Calculated properties

Within LDA, VNb2CN2 (Immm) (remark: doubtful) is found to have an average volume per atom of 10 Å3/atom. half-Heusler ScPdSb (F4̄3m) was studied in r²SCAN, where its average volume per atom equals 21 Å3/atom. GaB2N2Sb (Cm) was studied in rVV10, where its average volume per atom equals 19 Å3/atom. Ag5Pb2O6 (P-31m) (+2.25% shear strain between [0001] and [11-20]) was studied in r²SCAN, where its near-Fermi-level density of states (DOS, window half-width ≈ 0.4 eV) equals 0.097 states/eV per atom, its E_strain equals 0.234 meV per atom and its shear stress τ equals 0.200 GPa. Within RPBE+D3(BJ), InPS₄ (I4̄) is found to have a calculated minimum direct band gap of 2.452 eV. In the lab, it shows a band gap of 3.44 eV. Within CHGNet 0.3.0 (machine-learned potential), Y2Re4SiGeC2 (Amm2) (+0.8% biaxial strain in the (001) plane) is found to have an average volume per atom of 16 Å3/atom. Within MACE-MPA-0+D3(BJ) (machine-learned potential), ordered GaTe₀.₅Se₀.₅ (R3m) (P = 2 GPa) is found to have a lowest zone-center optical phonon frequency (negative if imaginary) of 53.08 cm⁻¹. Within MACE-MPA-0 (machine-learned potential), Mg₂Cu₃O₅ (Imm2) is found to have a heat of formation of -1.4 eV/atom. GaAl₂P₃ (I4̄m2) was studied in GFN1-xTB (tight binding), where its average volume per atom equals 22 Å3/atom. β-cristobalite silica (I4̄2d) (P = 2.5 GPa) was studied in GGA-PBEsol, where its calculated band gap equals 6.0 eV. In experiments on SiO2 (hexagonal, P3121) at ambient pressure, the band gap is 8.9 eV (direct). B2 TiPt (P = 3 GPa) was studied in GGA-PBEsol, where its near-Fermi-level density of states (DOS, window half-width ≈ 0.2 eV) equals 1.375 states/eV per atom and its mean Fermi velocity ⟨v_F⟩ equals 4.032 10⁵ m/s. ZrSn₂S₅Se (P3m1) was studied in r2SCAN+D3(BJ), where its heat of formation equals -1.0 eV/atom.